DFT results

Compound, Symmetry, Case, Theory, Remark, Mean atomic volume [Å³/atom], expt.
cubic SrRuO3, Pm-3m, -, r2SCAN, doubtful, 12.3, SrRuO3 (Pnma): volume 12.08 Å³/atom (diffraction)
ordered InP₀.₆As₀.₄, R3m, +1.5% uniaxial strain along [0001], PBEsol+D3, -, 26.7, -
Au, Fm-3m, -, LDA, -, 16.9, volume 16.96 Å³/atom (diffraction)
Ga₃Al₂BN₆, P3m1, -, PET-OMAD-S (machine-learned potential), -, 10.2, -
Si₆CGe₅, P3m1, +0.8% biaxial strain in the (0001) plane, GFN1-xTB (tight binding), -, 21.2, -
In3GaAl2Sb6, Cm, +0.8% biaxial strain in the (100) plane, PBEsol, -, 32.1, -
magnesium metasilicate ilmenite, -, at 2.5 GPa, MACE-MPA-0 (machine-learned potential), -, 8.9, MgSiO3 (R-3) at ambient pressure: volume 8.75 Å³/atom (diffraction)
MgCdZn2S4, P3m1, P3m1 order with 30% unlike pairs, r2SCAN, -, 21.7, -
rutile (titanium dioxide), -, -, BLYP, -, 11.0, volume 10.41 Å³/atom (diffraction)
SnMoO₅, I4mm, at 1.5 GPa, PET-OMat-S (machine-learned potential), -, 18.6, -
NbSbO₅, Cc, -, PBE, -, 12.3, -
γ-TiCu, P4/nmm, -, PBEsol, -, 13.8, volume 14.22 Å³/atom (diffraction)